Calculated properties

| Crystal | Space group | System | Functional | Remark | Result | experiment |
|---|---|---|---|---|---|---|
| InGa2P2Sb | Imm2, #44 | - | PET-OMat-S (machine-learned potential) | - | mean atomic volume 25.6 Å^3/atom | - |
| MoAlO4 | Cmmm, #65 | - | PBEsol | - | bulk modulus B0 244 GPa | - |
| W2Mo | Cmcm | - | PBEsol | without LO-TO splitting | highest optical phonon frequency at Γ 255 1/cm | - |
| Mg2CdZnTe4 | P-4m2, #115 | under biaxial strain of +2% in the (110) plane | HSE06 | - | theoretical direct band gap 2.252 eV | - |
| MnFe2 | Cmcm, #63 | under biaxial strain of +2.4% in the (100) plane | r²SCAN | - | density of states within about 0.2 eV of the Fermi energy 1.218 states/eV per atom; E(ε) − E(0) 21.94 meV per atom; mean in-plane stress σ∥ (positive = tensile) 14.05 GPa | - |
| Mg2CdZnS4 | R3m, #160 | - | r²SCAN | - | formation enthalpy -1.19 eV per atom | - |
| Hf2PtPd | Cmmm | - | LDA (VWN) | - | density of states within about 0.2 eV of the Fermi energy 0.901 states/eV per atom; ⟨vF⟩ 5.259 10⁵ m/s | - |
| AuCu | P-6m2, #187 | - | CHGNet 0.3.0 (machine-learned potential) | - | mean atomic volume 15.2 Å^3/atom | AuCu (P4/mmm): volume 14.39 Å³/atom (diffraction) |
| LaSc2O4I | P4/mmm | - | r²SCAN-L | - | mean atomic volume 17.1 Å^3/atom | - |
| CsK2ScP2O8 | P-3m1, #164 | +2.4% strain along the [11-20] axis, no transverse cell relaxation | HSE06 | - | theoretical direct band gap 6.092 eV; E(ε) − E(0) 4.116 meV per atom; uniaxial stress (tension positive) 3.587 GPa | - |
| Hf5BN4 | I4/m, #87 | at a pressure of 1.5 GPa | PET-OMAD-S (machine-learned potential) | - | mean atomic volume 11.7 Å^3/atom | - |
| LuIr | P63/mmc | -1.2% uniaxial strain along [0001] | r²SCAN | - | mean atomic volume 21.5 Å^3/atom | unstrained LuIr (Pm-3m): volume 18.46 Å³/atom (diffraction) |
| Sr3GeO5 | P-43m | at 5 GPa | LDA | - | mean atomic volume 15.1 Å^3/atom | - |
| CoNi3Al2 | P2/m, #10 | - | MS-B86bl | - | density of states within about 0.2 eV of the Fermi energy 0.528 states/eV per atom; spin polarisation of the electronic states near the Fermi level -13.49 %; largest atomic spin magnetic moment 1.760 μB | - |
| Pd3Cu2Ge | Cmmm, #65 | - | PET-MAD-S 1.6 (machine-learned potential) | - | mean atomic volume 13.7 Å^3/atom | - |
| CsNaMgSe2 | I-4m2, #119 | - | vdW-DF3-opt2 | - | theoretical direct band gap 2.273 eV | - |